Calculated properties

tetramanganese nitride (Pm3̄m) by SevenNet-l3i5 (machine-learned potential) → volume 10 Å³ per atom; vs measured: volume 11.57 Å³/atom (diffraction)
NaYZr₂O₆ (Fm3̄m) by MACE-MPA-0 (machine-learned potential) → volume 14 Å³ per atom
1T-PdSe2 (P-3m1) by rev-vdW-DF2 → volume 20 Å³ per atom; vs measured: PdSe2 (Pbca): volume 21.20 Å³/atom (diffraction)
ZrTiNbN3 (I4mm), +1% biaxial strain in the (001) plane by PET-OMat-S (machine-learned potential) → volume 11 Å³ per atom